| compound | space group | case | functional | remark | result | expt. |
|---|---|---|---|---|---|---|
| PtGe15Te8Se8 | P1 | - | DFT-r2SCAN | - | elastic shear modulus 18 GPa; Young's modulus (Y) 45 GPa | - |
| ordered Pd2Ge0.5Si0.5 | Pnma | - | DFT-r2SCAN | - | magnetic moment per atom 0.0 Bohr magnetons per atom | - |
| TaON | C2/m | - | G0W0@r2SCAN | - | calculated electronic energy gap Eg in the G0W0 approximation 3.50 eV | optical gap 2.15 eV (roughly, at an unstated temperature) |
| Zr4N5 | C2/m | Cd_i center | DFT-r2SCAN | with one Zr atom pushed out of its site, with the framework broken | binding energy of a single interstitial Cd atom -1.90 eV | - |
| AlTi2O5 | Cmcm | - | r2SCAN+rVV10 | the magnetic order is undecided | max. atomic moment 0.33 μB; magnetization 0.14 T; min(E_non-FM) − EFM 4 meV per magnetic atom | - |
| AgAsO2 | Pbca | - | DFT-HSE06 | - | calculated bandgap energy 3.3 eV | - |
| BaFe2Al9 | P6/mmm | - | DFT-r2SCAN | - | rms Fermi velocity 2.90 10⁵ m/s; ħω_p,a 2.46 eV; plasma energy along the b direction 2.46 eV; ħω_p,c 2.44 eV | - |
| Hf4Co2Cd5 | P2/m | Cl_i center | DFT-r2SCAN | with the framework broken | binding energy of a single interstitial Cl atom 0.43 eV | - |